* Ca3Mn2O7 in Cmc21, +3% uniaxial strain along [001], other dimensions held: DFT-PBEsol largest spin moment on one atom 2.658 μB, energy relative to the unstrained cell 6.275 meV/atom, uniaxial stress, positive in tension 6.449 GPa
* ZrHfCN in No. 8, (010) in-plane biaxial strain of +2%: DFT-r2SCAN density of states within about 0.2 eV of the Fermi level 0.239 states/eV per atom, energy relative to the unstrained cell 16.61 meV/atom, mean in-plane stress, positive in tension 10.66 GPa
* W3MoS8 in Imm2, +2% uniaxial strain along [100]: GFN1-xTB (tight binding) electron effective mass 0.80 electron masses
* Pd3AuInSn in P3m1: DFT-PBE density of states within about 0.2 eV of the Fermi level 0.415 states/eV per atom, Drude plasma energy (mean over directions) 6.498 eV, Drude plasma energy (in the basal plane) 6.816 eV, Drude plasma energy (along c) 5.811 eV, resistivity times mean free path, ρλ (mean over directions) 9.756 10⁻¹⁶ Ω m², resistivity times mean free path, ρλ (in the basal plane) 9.122 10⁻¹⁶ Ω m²
* Ag6STeI2 in No. 5: PET-MAD-S 1.6 (machine-learned potential) volume 26.1 Å³ per atom
* Hg3SSeTe in Imm2, on the lattice of Pb3SSeTe: DFT-PBE mean distance to the nearest neighbour 2.651 Å, mean distance from the Hg site to its 6 nearest neighbours 3.187 Å
* Ag3SnP7 in P21/m, +3% biaxial strain in the (001) plane: DFT-PBEsol hole mass (harmonic mean over directions) 0.762 m_e, energy relative to the unstrained cell 16.69 meV/atom, mean in-plane stress, positive in tension 4.358 GPa
* Ge3Si3N8 in No. 166: DFT-PBE lattice constant a 5.691 Å, lattice constant c 14.02 Å, density 5.247 g/cm³, mean distance to the nearest neighbour 1.907 Å, shortest distance from Ge to its first shell of neighbours 1.894 Å, longest distance from Ge to its first shell of neighbours 1.981 Å
* HfZrO4 in No. 115, +3% equibiaxial strain in (001), other strain components zero: DFT-PBE lowest optical phonon at the zone centre (negative if imaginary) -75.03 cm⁻¹, mean electronic relative permittivity 5.299
* SnGeO2 in No. 129, +3% uniaxial deformation along [110]: rev-vdW-DF2 volume 16.4 Å³ per atom
* WTiO4 in No. 65, (010) in-plane biaxial strain of +2%: DFT-PBE longest distance from O to its first shell of neighbours 2.033 Å, strain normal to the (010) plane -0.867 %
* Lu2Ni3Ge5 in No. 72: DFT-PBE formation energy -0.57 eV per atom
* W3MoGeSi7 in Cm, +3.6% biaxial strain in the (001) plane: DFT-r2SCAN density of states within about 0.4 eV of the Fermi level 0.131 states/eV per atom, energy relative to the unstrained cell 52.84 meV/atom, mean in-plane stress, positive in tension 16.04 GPa
* AgAl in R-3m, +1.6% uniaxial strain along [0001]: EAM (force field) (remark: doubtful: it relaxed to a cell whose proportions differ from the given one's by over 8%) volume 16.8 Å³ per atom
* KNbO3 in Pm-3m: HSE06@PBE calculated band gap 3.38 eV
* SnSi3 in No. 11: DFT-r2SCAN density of states within about 0.4 eV of the Fermi level 0.093 states/eV per atom
* In3AlGa2Se6, atomically thin sheet, in-plane strain: +4.8%, biaxial: rVV10 electron effective mass 0.17 electron masses
* Ga3InAs3Sb in No. 8: DFT-r2SCAN mean distance from the In site to its 4 nearest neighbours 2.671 Å
* GeSb2SeTe3, atomically thin sheet, +2% uniaxial strain along the shortest lattice vector, other dimensions fixed: r2SCAN+rVV10 (remark: doubtful) electron affinity 5.38 eV
* AlGe2TaO6 in Fm-3m, at 7.5 GPa: DFT-PBEsol calculated band gap 1.98 eV
* Pd3Fe in C2/m: PET-OMat-S (machine-learned potential) (remark: without LO-TO splitting) highest zone-center phonon 241 cm⁻¹
* rock-salt HfN: CHGNet 0.3.0 (machine-learned potential) shear modulus (Hill average) 45.01 GPa, Young's modulus (Hill average) 127.3 GPa, elastic constant C11 324.8 GPa, elastic constant C12 210.0 GPa, elastic constant C44 38.22 GPa, Poisson's ratio (Hill average) 0.414; vs measured: shear modulus = 202 GPa (cubic), Young's modulus = 420 GPa (ceramic, 298 K, 5% porosity), C11 = 679 GPa (295 K, neutron scattering), C12 = 119 GPa (rock salt), C44 = 150 GPa (295 K, neutron scattering), Poisson's ratio = 0.25 (cubic)
* NiAl2O4 in Fd-3m, +1.5% uniaxial strain along [110], other dimensions held: DFT-PBEsol mean distance to the nearest neighbour 1.923 Å, shortest distance from O to its first shell of neighbours 1.917 Å, longest distance from O to its first shell of neighbours 1.956 Å
* Al4Te2SeS in P3m1: PBE+D3(BJ) (remark: without LO-TO splitting) highest zone-center phonon 457 cm⁻¹